crystal & symmetry & case & functional & result & experiment \\
\hline
Co3Zn2O8 & P63mc & - & HSE03 & magnetization M 0.23 μ_B/atom & - \\
A15 Zr3Au & Pm-3n & +1% biaxial strain in the (110) plane & EAM (force field) & V/N 23.1 A^3/atom & unstrained Zr3Au (Pm-3n): volume 20.64 Å³/atom (diffraction) \\
CoNi$_{3}$CuAl$_{5}$ & P4mm & - & PBEsol & V/N 11.9 A^3/atom & - \\
LiCd$_{5}$O$_{3}$F$_{5}$ & R3m & - & vdW-DF2 & V/N 16.4 A^3/atom & - \\
beta′-AgZn & - & - & MACE-MPA-0 (machine-learned potential) & V/N 16.1 A^3/atom & volume 15.72 Å³/atom (diffraction) \\
HfNF & P-1 & (001) plane strained biaxially by +1% & PBE & maximum distance from F to its first-shell neighbors 2.473 Å; perpendicular strain ε$_{⊥}$ along the (001) normal -0.661 % & - \\
Hf$_{2}$GeSiO$_{8}$ & C2/m & - & PET-MAD-S 1.6 (machine-learned potential) & lowest q = 0 optical phonon frequency ν$_{opt}$ (minus sign if imaginary) 75.26 cm-1 & - \\
InGa2P3 & I-4m2 & -1.2% uniaxial strain along [100] & rev-vdW-DF2 & V/N 22.4 A^3/atom & - \\